Calculations on NaCl-type YS with DFT-LDA yield an elastic constant C33 of 278 GPa, an elastic constant C44 of 24.7 GPa and an elastic constant C66 of 24.7 GPa. Experiment gives YS (Fm-3m) a C44 of 30 GPa.
Calculations on CaSnSiO5 [C2/c] with HSE06+D3 yield a lattice constant a of 6.631 Å, a lattice constant b of 8.845 Å, a lattice constant c of 7.112 Å and a cell angle β of 113.33 degrees. Measurements on it find a = 6.668 Å (X-ray diffraction, on the paper's own axes).
Calculations on OsGe2 [C2/m] with BLYP yield a volume of 17.1 Å³/atom.
Calculations on L21 Mn₂VAl with PBE+D3 yield a magnetic moment of 0.50 μB/atom. As measured, it has a saturation moment per atom of 0.5 μB (L2_1 Heusler).
Calculations on Be₂SiO₄ [R3̄] with BEEF-vdW yield an isotropic shear modulus of 95.1 GPa, an isotropic Young's modulus of 241 GPa, an isotropic Poisson's ratio of 0.267, an elastic constant C11 of 302 GPa, an elastic constant C12 of 129 GPa and an elastic constant C13 of 78.9 GPa. Experiment gives it a shear modulus of 98.9 GPa (phenacite, single crystal, 298 K, isotropic average), a C11 of 341.9 GPa, a C12 of 148 GPa (phenacite, single crystal, 298 K) and a C13 of 136 GPa.
With PBE0, we obtain for TlInP₂Se₆ [P1̄] (on the r2SCAN+rVV10 structure) (remark: it relaxed far from the starting structure) a calculated band gap of 2.80 eV.
With revPBE+D3, we obtain for Ni2SiO4 [Fd-3m] (remark: D3 may have made this false) a spin moment of Ni of 1.56 μB. Experiment gives Ni2SiO4 (Pnma) an ordered moment of 2.03 μB (for Ni, 2 K, neutron powder diffraction).
With r2SCAN+rVV10, we obtain for pyrochlore Y₂Ti₂O₇ [Fd3̄m] (remark: the highest of several) a LO phonon at Γ of 740 cm⁻¹.
With rev-vdW-DF2, we obtain for Ba₂In₂Se₅ [Pbca] a volume of 30.8 Å³/atom. Experiment gives it a volume of 30.57 Å³/atom (diffraction).
With DFT (r2SCAN), we obtain for spinel CdCr₂Se₄ a bulk modulus of 73 GPa. As measured, CdCr2Se4 (Fd-3m) has a bulk modulus of 81 GPa (powder, 300 K, synchrotron XRD in helium).
Calculations on hcp Zn [P63/mmc] with revPBE yield a bulk modulus of 60 GPa. Experiment gives it a bulk modulus of 60 GPa.
With PBE0, we obtain for perovskite KCoF₃ [Pm3̄m] (remark: in its own antiferromagnetic order) a magnetic moment of 0.00 μB/atom.
Calculations on bismuthinite (Bi₂S₃) with PBE0 (remark: the highest polar mode's) yield a TO phonon at Γ of 317 cm⁻¹.
Calculations on orthorhombic CrB with BEEF-vdW yield a spin moment of Cr of 0.00 μB.
With BLYP, we obtain for bcc Mo an elastic constant C33 of 416 GPa, an elastic constant C44 of 82.1 GPa and an elastic constant C66 of 82.1 GPa. In experiments on it, the C44 is 109 GPa (bcc, single crystal, 300 K).
With DFT (PBE), we obtain for rock salt SnTe [Fm3̄m] a lattice constant a of 6.407 Å. When it is measured, a = 6.316 Å (powder XRD at room temperature).
With optB86b-vdW, we obtain for Rb₂ZrF₆ [P3̄m1] a volume of 17.2 Å³/atom. When it is measured, the volume is 17.60 Å³/atom (diffraction).
With PBE+D3, we obtain for Gd₄GaSbS₉ [Aea2] a lattice constant a of 13.483 Å, a lattice constant b of 13.777 Å and a lattice constant c of 13.973 Å. Measurements on Gd4GaSbS9 (Aea2) find a = 13.573, b = 13.896, c = 14.098 Å (293 K, diffraction, on the paper's own axes).
Calculations on MnGa₄ [Im3̄m] with DFT (r2SCAN) yield a lattice constant a of 5.569 Å. In experiments on it, a = 5.596 Å (cubic PtHg4 type, 300 K, powder X-ray diffraction).
Calculations on Bi3FeMo2O12 [C2/c] with RPBE yield a spin moment of Fe of 3.62 μB.
Calculations on strontianite (SrCO₃) with rev-vdW-DF2 yield a bulk modulus of 63 GPa. Experiment gives it a bulk modulus of 58 GPa (strontianite, isothermal, pressure derivative assumed 4, DAC compression).
With hybrid DFT (HSE06), we obtain for rock salt CsH an isotropic shear modulus of 7.13 GPa, an isotropic Young's modulus of 17.2 GPa, an isotropic Poisson's ratio of 0.206, an elastic constant C11 of 22.9 GPa, an elastic constant C12 of 3.2 GPa and an elastic constant C13 of 3.2 GPa.
With HSE06+D3, we obtain for Cr₂₃C₆ [Fm3̄m] a magnetic moment of 0.14 μB/atom.
Calculations on Cs₂CO₃ [P2₁/c] with r2SCAN+rVV10 (remark: it relaxed far from the starting structure) yield a formation energy of -1.94 eV/atom. Measurements on it find a formation enthalpy of -1119 kJ/mol (298 K).